First-principles data

Ge3Si5 (space group Cm) | DFT (LDA) | theoretical electronic band gap: 0.41 eV
Ba2TiMoO6 (space group P4/mmm), -3.6% uniaxial strain along [110] | DFT-PBEsol | atomic volume: 12.6 A^3/atom
antiperovskite Sr3PbO | revPBE (remark: doubtful) | longitudinal acoustic velocity (polycrystalline average): 3.781 km/s | v_t (polycrystal): 2.370 km/s | θ_D from elastic constants: 252.8 K
germanium disulphide (space group P42/nmc), -4.5% biaxial strain in the (001) plane | DFT (LDA) | atomic volume: 19.9 A^3/atom [expt.: unstrained GeS2 (I-42d): volume 22.88 Å³/atom (diffraction)]
ordered Si0.5Ge0.25Sn0.25 (space group Pm) | PET-MAD-S 1.6 (machine-learned potential) | atomic volume: 24.2 A^3/atom
ordered Ge0.5Si2.5N4 (space group Pm), +0.5% biaxial strain in the (010) plane | DFT (LDA) | theoretical electronic band gap: 3.98 eV
Fe3Co2Pd (space group P-3m1) | DFT-PBEsol | atomic volume: 11.9 A^3/atom
calcite-type gallium orthoborate, +1.5% biaxial strain in the (0001) plane | DFT-PBE | lattice strain Δd/d_0 of the (0001) planes: -1.063 %
niobium(II) oxide (space group Pm-3m) | PET-OMat-S (machine-learned potential) | atomic volume: 12.9 A^3/atom [expt.: volume 12.44 Å³/atom (diffraction)]
α-cobalt metal (space group P63/mmc), +1.2% biaxial strain in the (0001) plane | MEAM (force field) | lowest optical-branch frequency at the BZ center (negative for an imaginary mode): 159.8 cm-1
SbFeO2F2 (space group C2/c), +2% biaxial strain in the (100) plane, other dimensions held | DFT-PBEsol (remark: doubtful) | direction-averaged hole mass m_h (harmonic mean): 1.003 mₑ
cubic spinel zinc indate | r²SCAN+D4 | atomic volume: 12.6 A^3/atom
NbReS4 (space group P-6m2) | DFT-PBE | density of states N(E) averaged over approximately E_F ± 0.2 eV: 0.730 states/eV per atom
NiIn2 (space group P-3m1) | PET-OMat-S (machine-learned potential) | lowest optical-branch frequency at the BZ center (negative for an imaginary mode): 55.94 cm-1
ordered Ge0.5Si0.5SSe (space group P1), P1 order with 58% unlike pairs | DFT (LDA) | total energy minus that of the C2 configuration in which 67% of pairs are unlike: 1.128 meV/atom
PdAuSn8 (space group C222), -1.5% biaxial strain in the (001) plane | DFT-PBEsol | distance from Sn to its farthest first-shell neighbor: 3.020 Å | lattice strain Δd/d_0 of the (001) planes: 1.319 %